First-principles data

formula	space group	system	theory	remark	result	observed
Cu2SnSiF12	P-1, no. 2	-	r2SCAN	-	magnetic moment per atom 0.12 μ_B/atom	-
Ba2CN2H2	P-3m1, no. 164	-	PET-OMat-S (machine-learned potential)	without LO-TO splitting	ω_max(Γ) 2057 cm⁻¹	-
2H-tungsten diselenide	-	-	GFN1-xTB (tight binding)	-	computed min. direct gap 1.970 eV	smallest direct gap 1.69 eV (0 K, reflectance of the A exciton)
MnH2 (manganese dihydride)	I4/mmm, no. 139	-	PBEsol+SOC	not the ground state	density of states within about 0.4 eV of the Fermi energy 0.700 states/eV per atom; maximum site-projected spin moment 2.146 μB; magnitude of the largest atomic orbital magnetic moment 0.016 μB	-
Ga6BAs7	R3m, no. 160	keeping the Al6BAs7 lattice	HSE06	-	computed band gap E_g 0.64 eV	-
Mg2RuCu	P4/mmm, no. 123	-	r2SCAN	-	lattice parameter a 4.164 Å; c-axis length 3.423 Å; theoretical density 5.967 g/cm^3; mean nearest-neighbour distance 2.695 Å; distance from ruthenium to the closest atom in its first coordination shell 2.695 Å; maximum distance from Ru to its first-shell neighbors 2.944 Å	-
CaHgPH	P6_3mc, no. 186	-	AK13	-	harmonic average of the effective mass of holes over crystal directions 2.668 mₑ	-
PtRuNi2Al4	Amm2, no. 38	-	MACE-MPA-0 (machine-learned potential)	-	cell volume per atom 13.1 A^3/atom	-
TiCo4Ni	F-43m, no. 216	-	r2SCAN	doubtful	density of states within about 0.2 eV of the Fermi energy 1.117 states/eV per atom; spin polarization near the Fermi level -63.24 %; modulus of rigidity (Hill average) 77.20 GPa; Young's modulus E in the Hill approximation 204.3 GPa; elastic stiffness constant C11 278.7 GPa; elastic stiffness constant C12 149.7 GPa	-
La2Cu4P3	I-4m2, no. 119	-	PBEsol	-	cell volume per atom 17.2 A^3/atom	-
Co4NiCu3	R-3m, no. 166	-	EAM (force field)	-	B_0 158 GPa	-
Sr2TeSeV4O16	C2/m, no. 12	-	PBEsol	-	average electron effective mass 1.15 mₑ	-